Simulation summary

compound  space group  system  functional  remark  highest optical phonon frequency at Γ [cm-1]  measured
In₅NP₃As  No. 44  uniaxial [100] strain of -2%  GGA-PBEsol  without LO-TO splitting  403  -
LiAg4H5  I4/m  on the lattice of LiAg4F5  GGA-PBEsol  without LO-TO splitting  1051  -
CsAg2I3  Immm  -  DFT-LDA  without LO-TO splitting  139  -
rubidium hydrogen sulfide (RbHS)  No. 11  +1.5% (010) biaxial strain  r²SCAN  without LO-TO splitting  2657  -
Hf₂Sn₃S₁₀  No. 164  -  r2SCAN+D3(BJ)  without LO-TO splitting  366  -
Ti₂SnSSe₅  No. 156  using the Hf₂SnSSe₅ cell parameters  rVV10  without LO-TO splitting  269  -
YAu₅  No. 191  -  GGA-PBEsol  without LO-TO splitting  221  -
AgCuBr₆  No. 149  -  HSE  without LO-TO splitting  189  -
Ga₂Al₅As₅P₂  No. 160  -  r²SCAN  without LO-TO splitting  448  -
Au₂SiSe₃  No. 44  -  r²SCAN  without LO-TO splitting  424  -
Ru₃PtAl₄  No. 47  -  GGA-PBEsol  without LO-TO splitting  354  -
Li₄OBr₂  No. 139  uniaxial [110] strain of +1.5%  GGA-PBEsol  without LO-TO splitting  518  -
AgLaTe₂  No. 166  -  PET-OMat-S+D3(BJ) (machine-learned potential)  without LO-TO splitting  124  -
RuPtAl₂  No. 47  -  GGA-PBEsol  without LO-TO splitting  405  -
monoclinic tungsten(VI) oxide  No. 14  -  PET-OMAD-S (machine-learned potential)  doubtful: the cells may differ in a second way, such as a distortion that only some of them made, so their differences needn't come from the stated change; without LO-TO splitting  1050  -
MgRuPdIn  F-43m  -1.6% biaxial strain in the (111) plane  r²SCAN  without LO-TO splitting  295  -
Ba₂FeH₆  No. 225  -  HSE  without LO-TO splitting  1524  -
CuBiOTe  P4/nmm  -  r²SCAN  without LO-TO splitting  375  -
Cd₄MgSeTe₄  No. 160  -  PET-OMat-S (machine-learned potential)  without LO-TO splitting  257  -
NaCuHgSnSe₄  No. 82  -2.4% (110) biaxial strain  SevenNet-0 (machine-learned potential)  without LO-TO splitting  202  -
Hf2SnSe6  P-3m1  +1.5% biaxial strain in the (0001) plane, other dimensions held  rVV10  without LO-TO splitting  237  -
AuIn₂  No. 140  -  GGA-PBEsol  without LO-TO splitting  153  -
Ti3N  P6322  -  GFN1-xTB (tight binding)  without LO-TO splitting  348  -
RbKSb₂F₈  No. 5  -  r²SCAN  without LO-TO splitting  568  -
potassium niobium oxide (KNbO₃)  No. 38  under biaxial strain of +1.6% in the (010) plane, other dimensions fixed  GGA-PBEsol  without LO-TO splitting  585  unstrained KNbO3 (orthorhombic perovskite, Amm2): highest zone-centre phonon 602 cm⁻¹ (ceramic, 300 K, Raman scattering)
AlB₂N₃  No. 156  -  GGA-PBEsol  without LO-TO splitting  1158  -
KAg₂SbSe₄  No. 121  -0.5% (100) biaxial strain  GGA-PBEsol  without LO-TO splitting  240  -
Hf₃Ti₂In  No. 65  -  HSE  without LO-TO splitting  255  -
KCuH₂  No. 12  uniaxial [001] strain of +1%  r²SCAN  without LO-TO splitting  1387  -
Ba₂InO₃F  No. 129  -2% (001) biaxial strain  GGA-PBEsol  without LO-TO splitting  632  -
Sc₂GeSnO₆  No. 146  -  GGA-PBEsol  without LO-TO splitting  625  -
Ca₂MoO₅  No. 5  -  PET-OMAD-S (machine-learned potential)  without LO-TO splitting  789  -